Calculated properties

compound, symmetry, case, theory, remark, result, measured
Mg2In3, R-3m, -, HISS, -, lowest q = 0 optical phonon frequency ν_opt (minus sign if imaginary) 39.30 cm-1, -
Al₄AuPd₂, No. 65, -, WC, -, mean density of states in a window of roughly ±0.2 eV centred on EF 0.282 states/eV per atom, -
NbSnTi₂, No. 123, -, PET-OMat-S (machine-learned potential), without LO-TO splitting, ω_max(Γ) 247 cm-1, -
Ag₄ScTi₃, No. 107, -, HSE12, -, mean density of states in a window of roughly ±0.2 eV centred on EF 0.507 states/eV per atom, -
AlB2-type B₂Nb, -, -1.6% biaxial strain in the (10-10) plane, r²SCAN, -, unit-cell parameter c 3.269 angstrom; theoretical density 7.032 g/cm3; mean nearest-neighbour (NN) spacing 1.985 angstrom; minimum first-shell distance around Nb 2.413 angstrom; longest Nb bond length in the first coordination shell 2.435 angstrom; strain along the (101̄0) plane normal 0.858 %, "unstrained B2Nb (C32, P6/mmm): a = 3.085, c = 3.311 Å (B-rich); unstrained B2Nb (ε, hexagonal, P6/mmm): density = 7 g/cm³ (theoretical density from lattice)"
Si₂VW₂, No. 127, -, SevenNet-0 (machine-learned potential), -, lowest q = 0 optical phonon frequency ν_opt (minus sign if imaginary) -53.03 cm-1, -
Cd₃CoFe₂Rh₃Sc₃, No. 44, -, HSE, doubtful: it relaxed to a cell whose proportions differ from the given one's by over 8%, mean atomic volume 17 Å3/atom, -
Al₃AsSb₂, No. 164, -, r²SCAN, -, E_f 0.0 eV per atom, -
N₂SrZn₂, No. 164, -, PET-OMAD-S (machine-learned potential), -, Voigt–Reuss–Hill shear modulus 82.28 GPa; Young's modulus (Voigt–Reuss–Hill average) 201.0 GPa; stiffness matrix element C11 222.2 GPa; stiffness matrix element C12 56.76 GPa; stiffness matrix element C13 73.86 GPa; stiffness matrix element C33 231.2 GPa, -
CaScZn4, Pmmm, +2% biaxial strain in the (001) plane, HSE, -, mean density of states in a window of roughly ±0.2 eV centred on EF 0.474 states/eV per atom; energy relative to the unstrained structure 5.755 meV/atom; direction-averaged in-plane stress σip (positive for tension) 2.259 GPa, -
Ba₂BiErO₆, No. 225, -, MACE-MPA-0 (machine-learned potential), -, E_f -2.6 eV per atom, -
Bi₂S₂Se, No. 166, -, r²SCAN+D3(BJ), -, me* 0.20 m0, -
HSeY, No. 194, -, GGA-PBEsol, -, E_f -1.5 eV per atom, -
MgSnO3, P21/m, -0.8% uniaxial strain along [010], r²SCAN, -, mean atomic volume 13 Å3/atom, -
γ-BrH₄N, -, "+1.5% uniaxial strain along [100], other dimensions held", PBEsol+D3, -, energy relative to the unstrained structure 0.333 meV/atom; longitudinal stress in uniaxial tension (+) or compression (−) 0.703 GPa, -
wurtzite AlSb, No. 186, -, HSEsol, -, calculated minimum direct energy gap 1.554 eV, AlSb (F-43m): smallest direct gap = 2.39 eV (extrapolated to 0 K)